1. AuInSb (P3m1), (11-20) facet, film thickness 8.1 Å: DFT (r2SCAN) surface energy 0.62 J/m2
2. HfTi4N5 (I4/mmm): MACE-MPA-0 (machine-learned potential) shear modulus (Hill average) 150.2 GPa, Young's modulus (Hill average) 374.8 GPa, elastic constant C11 465.6 GPa, elastic constant C12 188.4 GPa, elastic constant C13 118.0 GPa, elastic constant C33 456.8 GPa [experiment: Ti0.8Hf0.2N (alloy, Fm-3m): Young's modulus 447 GPa (film, Berkovich nanoindentation)]
3. GeSb2Te4 (C2/m): r²SCANh computed band gap 0.67 eV
4. RhAu8 (I4/mmm), (001) surface, 4.1 Å film: DFT (PBEsol) surface energy 1.39 J/m2
5. cation-ordered rock-salt Li3NbO4, zinc dopant on a niobium site (Zn(Nb)), 1 in every 4 substituted: DFT (r2SCAN) substitution energy 11.21 eV
6. Li3BaTa4O12 (Im-3): WC density of states within about 0.4 eV of the Fermi level 0.137 states/eV per atom
7. ordered Hg0.25Zn0.75O (Pmn21), fluorine dopant on an oxygen site (F(O)) (site 2 of 3), 1 in every 16 substituted: DFT (r2SCAN) computed widest gap near the Fermi level 0.751 eV, computed gap between filled and empty levels 0.000 eV
8. CsPdBr3 (C2/c): N12 computed band gap 0.92 eV